DFT results

- SrLaSe2 in P4/nmm: phonons alone in PBEsol, at 300 K mean free path of electrons at 300 K 8.3 nm
- Ca<sub>2</sub>N in P-3m1, no. 164: r2SCAN bulk modulus 36 GPa, shear modulus 14 GPa, Young's modulus 36 GPa; vs measured: Ca2N (R-3m): bulk modulus 48.9 GPa (powder, synchrotron XRD in a diamond anvil cell without pressure medium)
- TlAuSe in P4/nmm, no. 129: HSE06 calculated least direct gap 0.53 eV
- Ra<sub>2</sub>SrBr<sub>6</sub> in P-6, no. 174: r2SCAN+rVV10 magnetic moment 0.0 μB per atom
- CsTi<sub>2</sub>Bi<sub>2</sub>O in P4/mmm, no. 123: r2SCAN+rVV10 (remark: the magnetic order is undecided) largest atomic moment 0.29 μB, magnetisation 0.00 T, size of the spin polarisation at Fermi level 0.0 %, lead of parallel spins over the best other order -1 meV per magnetic atom
- Na<sub>2</sub>Th<sub>2</sub>P<sub>3</sub>F in R3m, no. 160: r2SCAN static dielectric constant 26
- RaPdO<sub>2</sub> in Cmcm, no. 63: r2SCAN+rVV10 magnetic moment 0.0 μB per atom
- ordered Cs<sub>0.5</sub>Li<sub>0.5</sub>Cl in C2/c, no. 15: PBEsol formation energy -2.0 eV per atom
- InGa<sub>2</sub>Se<sub>3</sub> in C2/m, no. 12: r2SCAN+rVV10 with independent particles and HSE06's gap electronic permittivity by independent particles 7.31, spread of the onset of absorption between polarisations 1.31 eV, limiting solar efficiency of a film 500 nm thick 25.1 %, absorption coefficient at 589 nm 1.81 per μm
- double perovskite La<sub>2</sub>MgTiO<sub>6</sub>: HSE06 calculated band gap 4.9 eV
- TlTaBr<sub>5</sub>Cl<sub>3</sub> in P1, no. 1: HSE06, on the structure from r2SCAN+rVV10, of the electrons alone, at long wavelengths refractive index in HSE06 2.095, birefringence in HSE06 0.404
- Hf2W3NiSi3 in Amm2: r2SCAN volume 15 Å³ per atom